Benchmark for zinc-blende BP (F-43m)

Shear modulus. Calculations give 174 GPa with r2SCAN+rVV10, 174 GPa with r2SCAN+U+rVV10, 168.8 GPa with LDA, 136.8 GPa with PET-OMAD-S+D3(BJ) (machine-learned potential), 174 GPa with r²SCAN, 163.6 GPa with PBEsol, 176 GPa with PBE0, 155.4 GPa with PET-OMat-S+D3(BJ) (machine-learned potential), 162.2 GPa with PBE, 177 GPa with r2SCAN+D3, 175 GPa with HSE06, 94.78 GPa with MACE-MPA-0 (machine-learned potential), 162.5 GPa with rev-vdW-DF2 and 160.7 GPa with rVV10. In the lab it is 136 GPa and 157 GPa (polycrystal, derived from nanoindentation modulus and X-ray bulk modulus).

Electron mobility at 300 K. Calculations give 1391 cm²/(V s) with PBEsol on HSE06 bands + spin-orbit coupling. Measurements give 40 cm²/(V s) (300 K) and 120 cm²/(V s) (zincblende).

Hole mobility at 300 K. Calculations give 1017 cm²/(V s) with PBEsol on HSE06 bands + spin-orbit coupling. In the lab it is 70 cm²/(V s) (300 K) and 500 cm²/(V s) (adamantine, 300 K, Hall mobility).